Simulation summary

crystal & symmetry & system & functional & remark & volume [Å³/atom] & experiment \\
\hline
Fe$_{5}$Co$_{2}$Ni$_{3}$ & P2/m, #10 & ε_[010] = -1%, uniaxial & GGA-PBEsol & - & 10.7 & - \\
MgZn3O4 & Cm & +1.2% biaxial strain in the (100) plane & r²SCAN & - & 11.9 & - \\
NiSi$_{2}$ & I4/mmm, #139 & - & GGA-PBEsol & - & 12.5 & NiSi2 (Fm-3m): volume 13.17 Å³/atom (diffraction) \\
NiPt$_{2}$ & Fm-3m, #225 & - & PET-OMat-S (machine-learned potential) & - & 15.9 & - \\
Ge$_{7}$Si$_{5}$ & P3m1, #156 & - & GGA-PBEsol & - & 21.7 & - \\
TiS$_{2}$ & P4$_{2}$/nmc, #137 & at a pressure of 8 GPa & LDA & - & 16.1 & TiS2 (C2/m) at ambient pressure: volume 39.12 Å³/atom (diffraction) \\
body-centered cubic V & - & - & MACE-MPA-0 (machine-learned potential) & - & 13.2 & volume 13.78 Å³/atom (diffraction) \\
SrAg$_{2}$ZrTe$_{4}$ & Cmm2, #35 & - & GGA-PBE & - & 32.8 & - \\
BeTe & F-43m, #216 & - & PET-MAD-S 1.6 (machine-learned potential) & - & 22.7 & - \\
KIr4O8 & I4/m & -2% biaxial strain in the (001) plane & PET-OMAD-S (machine-learned potential) & - & 11.6 & unstrained KIr4O8 (I4/m): volume 12.23 Å³/atom (110 K, diffraction) \\
InGaAlN$_{3}$ & I4mm, #107 & - & SevenNet-0 (machine-learned potential) & - & 11.3 & - \\
Zr2V3C2N3 & I4mm & - & MACE-MPA-0 (machine-learned potential) & - & 10.7 & - \\
GeZrO3 & Pm-3m & - & PET-OMat-S (machine-learned potential) & - & 14.1 & - \\
Ge & Ia-3, #206 & -3% isotropic strain within the (111) plane & GGA-PBE & - & 21.3 & unstrained Ge (Fd-3m): volume 22.63 Å³/atom (298 K, diffraction) \\
CeSb & Fm-3m & -1% biaxial strain in the (001) plane & GGA-PBEsol & - & 30.0 & - \\
Sn5Ge3O8 & Cm & at 0.5 GPa & rev-vdW-DF2 & doubtful: the cell's symmetry or starting geometry may have kept it from a lower structure & 16.4 & - \\
BeBrCl & Pbam, #55 & - & LDA & - & 22.4 & - \\
stishovite (SiO$_{2}$) & - & - & PET-OMat-S (machine-learned potential) & - & 8.0 & volume 7.77 Å³/atom (diffraction) \\
ordered Si$_{0.5}$Ge$_{0.5}$ & Cm, #8 & ε_[100] = -1.5%, uniaxial & PET-OMat-S (machine-learned potential) & - & 23.5 & - \\
ordered In$_{0.75}$Ga$_{0.25}$P$_{0.5}$As$_{0.5}$ & Cm, #8 & - & MACE-MPA-0 (machine-learned potential) & - & 26.6 & - \\
ordered Sn$_{0.25}$Si$_{0.75}$ & Fmm2, #42 & ε_[001] = +1%, uniaxial & GGA-PBEsol & - & 24.6 & - \\
full-Heusler TiFe$_{2}$Sn & - & -1.5% isotropic strain within the (001) plane & PET-OMAD-S (machine-learned potential) & - & 13.0 & unstrained TiFe2Sn (Fm-3m): volume 13.96 Å³/atom (diffraction) \\
OsTcO$_{6}$ & P4/mmm, #123 & at a pressure of 8 GPa & PET-MAD-S 1.6 (machine-learned potential) & - & 12.6 & - \\
ordered Sn$_{0.25}$Si$_{0.75}$O$_{2}$ & C2, #5 & - & SevenNet-0 (machine-learned potential) & - & 16.5 & - \\
GaSiGe$_{2}$ & P1, #1 & P1 chemical order, 62% hetero-pairs & MACE-MPA-0 (machine-learned potential) & - & 18.3 & - \\
NbTlAlAs$_{2}$ & P-4m2, #115 & - & GGA-PBEsol & - & 23.5 & - \\
ThSbTe & P4/nmm, #129 & +1% isotropic strain within the (001) plane & MACE-MPA-0 (machine-learned potential) & - & 30.3 & - \\
In$_{3}$Ga$_{3}$WO$_{12}$ & R3, #146 & - & LDA & - & 11.1 & - \\
ordered Cs$_{2}$Hg$_{0.5}$Cd$_{0.5}$Te & R-3m, #166 & +2% isotropic strain within the (0001) plane & PET-OMAD-S (machine-learned potential) & - & 43.9 & - \\
Ti$_{6}$CN$_{5}$ & C2/m, #12 & +1.5% isotropic strain within the (001) plane & PET-OMat-S (machine-learned potential) & - & 9.9 & - \\
ordered GaAs$_{0.875}$P$_{0.125}$ & P3m1, #156 & -0.8% isotropic strain within the (0001) plane & GGA-PBEsol & - & 22.0 & - \\
MgS & P6$_{3}$mc, #186 & at a pressure of 3 GPa & GGA-PBE & - & 22.5 & MgS (Fm-3m) at ambient pressure: volume 17.61 Å³/atom (diffraction) \\